DFT results

Calculations on BiAlO3 (space group R3m) (+0.5% biaxial strain in the (0001) plane) with DFT-LDA yield a volume of 10.7 Å3/atom.

Calculations on CrPdOSe (space group Cm) (+2.25% shear strain between [010] and [100]) with DFT-LDA yield a calculated bandgap energy of 0.00 eV.

With MACE-MPA-0 (machine-learned potential), we obtain for tetragonal RuCoGeAl (space group P4mm) a K_0 of 215 GPa.

With DFT-LDA, we obtain for monoclinic Si2CGe (space group Cm) (+2% uniaxial strain along [100]) a density of states N(E) averaged over approximately E_F ± 0.4 eV of 0.189 states/eV per atom.

With MACE-MPA-0 (machine-learned potential), we obtain for hexagonal BeCrN2 (space group P63/mmc) an E_form of -0.48 eV atom⁻¹.

With DFT (PBE), we obtain for orthorhombic Sc2Co3Al9 (space group Cmcm) an E_form of -0.56 eV atom⁻¹.

Calculations on tetragonal Pb2Si3Ge5 (space group I-4m2) (on the lattice of Sn2Si3Ge5) with rev-vdW-DF2 yield a density of states N(E) averaged over approximately E_F ± 0.2 eV of 0.071 states/eV per atom.

Calculations on trigonal Cd6S3SeTe2 (space group P3m1) (+3% biaxial strain in the (0001) plane) with Stillinger-Weber (force field) yield a volume of 29.3 Å3/atom.

Calculations on trigonal ZrSn3Se8 (space group P-3m1) with rVV10 yield an E_form of -0.55 eV atom⁻¹.

With HSE06+D3(BJ)-ATM, we obtain for orthorhombic WMoSe4 (space group Pmmn) (-0.5% uniaxial strain along [010]) a calculated bandgap energy of 1.24 eV. When Mo0.5W0.5Se2 (monolayer, P63/mmc) is measured, the optical gap is 1.57 eV (monolayer, 300 K, photoluminescence).

With HSE06@PBE, we obtain for a 2D sheet of WSSe a calculated bandgap energy of 2.32 eV.

Calculations on hexagonal TaNbN2 (space group P-6m2) with PET-MAD-S 1.6 (machine-learned potential) (remark: without LO-TO splitting) yield a highest Γ-point phonon frequency of 670 cm^-1.

With DFT-LDA, we obtain for hexagonal Zr3Si3N8 (space group P-6) an electron band mass of 0.49 m_e.

With DFT (PBE), we obtain for monoclinic Ru2Co4NiPt (space group P2/m) (+3% biaxial strain in the (010) plane) a distance from Pt to its farthest first-shell neighbor of 2.747 angstrom and an ε_⊥ (normal to the (010) plane) of -1.825 %.

With rev-vdW-DF2, we obtain for orthorhombic CuZr (space group Cmcm) (+3% biaxial strain in the (100) plane) a density of states N(E) averaged over approximately E_F ± 0.2 eV of 1.052 states/eV per atom, an average Fermi velocity of 2.315 10⁵ m/s and an avg. in-plane stress (+ = tension) of 4.414 GPa.

With PET-OMAD-S (machine-learned potential), we obtain for beta-cristobalite silica (space group Fd-3m) (-1.2% uniaxial strain along [001]) an E(ε) − E(0) of 0.596 meV atom⁻¹ and a uniaxial stress (+ tensile, − compressive) of -0.908 GPa.

Calculations on monoclinic Cd6Se5Te (space group Cm) (+0.75% biaxial strain in the (010) plane) with MACE-MPA-0 (machine-learned potential) yield an E(ε) − E(0) of 0.640 meV atom⁻¹ and an avg. in-plane stress (+ = tension) of 0.438 GPa.

Calculations on orthorhombic cadmium sulfide (CdS) (space group Cmc21) with DFT (PBE) (remark: doubtful: it includes the strain energy of another functional's geometry) yield an E_form of -0.65 eV atom⁻¹. Measurements on CdS (P63mc) find a formation enthalpy of -161.92 kJ/mol (298 K).

Calculations on monoclinic WMoO6 (space group Pm) with DFT-LDA yield a calculated minimum vertical band gap of 2.255 eV.

With DFT (PBE), we obtain for antifluorite magnesium stannide (space group Fm-3m) (+3% shear strain between [001] and [110]) a density of states N(E) averaged over approximately E_F ± 0.2 eV of 0.099 states/eV per atom, an E(ε) − E(0) of 2.149 meV atom⁻¹ and a τ of 0.860 GPa.

Calculations on B2NP (space group R3m) with DFT (PBE) (remark: doubtful: the gap is so narrow that the bands may be inverted) yield a hole effective mass m_h* harmonically averaged over directions of 0.297 m_e.

With PBE+D3(BJ), we obtain for orthorhombic NbW3Se8 (space group Imm2) (+1.5% shear strain between [001] and [010]) (remark: doubtful) a density of states N(E) averaged over approximately E_F ± 0.4 eV of 0.265 states/eV per atom.

With DFT (PBEsol), we obtain for hexagonal Ag3InGa2C3 (space group P-62m) a calculated bandgap energy of 0.00 eV.

Calculations on trigonal Sn5C3Ge2 (space group P3m1) with SevenNet-l3i5 (machine-learned potential) (remark: without LO-TO splitting) yield a highest Γ-point phonon frequency of 558 cm^-1.

With HSE06 hybrid DFT, we obtain for rhombohedral As2SeTe2 (space group R-3m) a calculated bandgap energy of 0.55 eV. When As2SeTe2 (amorphous) is measured, the optical gap is 0.89 eV (optical absorption edge).

Calculations on auricupride (AuCu3) with DFT (PBE) yield a volume of 13.7 Å3/atom. Experimentally, it has a volume of 13.08 Å³/atom (diffraction).

Calculations on orthorhombic SnPbZrTiO6 (space group Imm2) (+1.2% biaxial strain in the (001) plane) with PET-OMAD-S (machine-learned potential) yield a volume of 13.4 Å3/atom.

With DFT-LDA, we obtain for SnSi7 (space group R3) (on the lattice of GeSi7) a density of states N(E) averaged over approximately E_F ± 0.2 eV of 0.124 states/eV per atom.

Calculations on tetragonal SrSnO2 (space group P4mm) with rVV10 yield a calculated minimum vertical band gap of 1.502 eV.

With PBE+D3, we obtain for MgZnPI (space group P3m1) a calculated bandgap energy of 0.82 eV.

Calculations on rhombohedral indium (In) (space group R-3m) with r2SCAN meta-GGA yield a volume of 32.7 Å3/atom. In the lab, In (I4/mmm) shows a volume of 25.49 Å³/atom (diffraction).

Calculations on tetragonal Ga3PSb2 (space group I4/mmm) with PET-OMAD-S (machine-learned potential) (remark: doubtful: it relaxed to a cell whose proportions differ from the given one's by over 8%) yield a volume of 21.0 Å3/atom.